GGA-PBE predicts that argutite (GeO<sub>2</sub>) (remark: without LO-TO splitting) has a highest zone-center phonon frequency of 787 cm-1. When it is measured, the highest zone-centre phonon is 873 cm⁻¹ (rutile-type, 300 K, micro-Raman spectroscopy).
SevenNet-l3i5 (machine-learned potential) gives tetragonal Co<sub>3</sub>Pt<sub>2</sub>Ni<sub>3</sub> [P-4m2] (remark: without LO-TO splitting) a highest zone-center phonon frequency of 256 cm-1.
MACE-MPA-0+D3(BJ) (machine-learned potential) gives ferroelectric NaNO<sub>2</sub> (+1.6% [001] uniaxial strain, lateral dimensions fixed) (remark: without LO-TO splitting) a highest zone-center phonon frequency of 1321 cm-1. When unstrained NaNO2 (ferroelectric, Imm2) is measured, the highest zone-centre phonon is 1320 cm⁻¹ (298 K, A1 internal mode nu1, only TO modes listed).
PET-MAD-S 1.6 (machine-learned potential) predicts that rhombohedral Li<sub>2</sub>VNbO<sub>6</sub> [R3] (remark: without LO-TO splitting) has a highest zone-center phonon frequency of 892 cm-1.
r²SCAN predicts that WC-type NbN (+1% [0001] uniaxial strain, lateral dimensions fixed) (remark: without LO-TO splitting) has a highest zone-center phonon frequency of 514 cm-1.
MACE-MPA-0 (machine-learned potential) predicts that monoclinic Fe<sub>3</sub>PtNi<sub>8</sub> [C2/m] (remark: without LO-TO splitting) has a highest zone-center phonon frequency of 279 cm-1.
GGA-PBEsol predicts that orthorhombic YbH<sub>2</sub> (-2% axial strain in the [100] direction) (remark: without LO-TO splitting) has a highest zone-center phonon frequency of 1237 cm-1.
GGA-PBE gives trigonal Zn<sub>2</sub>SeTe [P3m1] (ε<sub>biax</sub> = +1.5% in the (11-20) plane, all other strains zero) (remark: without LO-TO splitting) a highest zone-center phonon frequency of 185 cm-1.
PET-OMat-S (machine-learned potential) predicts that rock-salt ScAs [Fm-3m] (+2% biaxial strain in the (001) plane) (remark: without LO-TO splitting) has a highest zone-center phonon frequency of 229 cm-1.
WC predicts that B2 LiMg [Pm-3m] (remark: without LO-TO splitting) has a highest zone-center phonon frequency of 320 cm-1.
LDA gives tetragonal Ti<sub>2</sub>CTe<sub>2</sub> [I4/mmm] (remark: without LO-TO splitting) a highest zone-center phonon frequency of 600 cm-1.
SevenNet-0 (machine-learned potential) gives orthorhombic Na<sub>3</sub>TaNb<sub>2</sub>O<sub>9</sub> [Cmmm] (remark: without LO-TO splitting) a highest zone-center phonon frequency of 883 cm-1.